First-principles data

Mo3Ni2O8 in P63mc, hexagonal by vdW-DF3-opt2 -> E_form -1.70 eV/atom
TiAg2Cs2S4 in P42/mcm, tetragonal by RPBE -> lattice parameter along the a axis 6.251 angstrom, c-axis lattice parameter 14.459 angstrom [experimental value: a = 6.024, c = 13.566 Å (153 K, X-ray diffraction)]
carobbiite (potassium fluoride) by LAK -> zone-center TO phonon frequency 216 1/cm [experimental value: zone-centre TO phonon 190 cm⁻¹ (cubic)]
monoclinic lithium metazirconate, single point on the r2SCAN geometry by RPA -> cohesive energy (Ec) 5.65 eV/atom
karrooite (magnesium dititanate) in Cmcm, orthorhombic by HSEsol -> elastic stiffness constant C33 288 GPa, elastic stiffness constant C44 88.2 GPa, elastic stiffness constant C66 57.0 GPa
In2BaO4 in P21/c, monoclinic by vdW-DF3-opt2 -> lattice parameter along the a axis 10.432 angstrom, b-axis length 5.866 angstrom, c-axis lattice parameter 14.495 angstrom, β angle 109.84 deg
perovskite KZnF3 in Pm-3m by SCAN -> average volume per atom 13.1 Å³ per atom [experimental value: volume 13.29 Å³/atom (diffraction)]
Hg3Se2Br2 in C2/m, monoclinic, geometry optimized at the r²SCAN+rVV10 level by HSE06 with spin-orbit coupling -> theoretical smallest direct gap 2.39 eV [experimental value: band gap 2.22 eV (direct)]
Heusler SnTiCo2 by BEEF-vdW -> μ_spin(Co) 1.11 μB, μ_spin(Ti) 0.09 μB [experimental value: ordered moment 1.03 μB (for Co, Moment per Co)]
sodium octaborate (Na2B8O13) in P21/c, monoclinic by r2SCANh -> average volume per atom 10.4 Å³ per atom [experimental value: volume 10.47 Å³/atom (diffraction)]
VAgRb2S4 in Fddd, orthorhombic by LDA -> E_form -0.99 eV/atom
BiCu3O8Se2Cl in Pmmn, orthorhombic by BLYP (remark: in its own antiferromagnetic order) -> net magnetization 0.00 μB/atom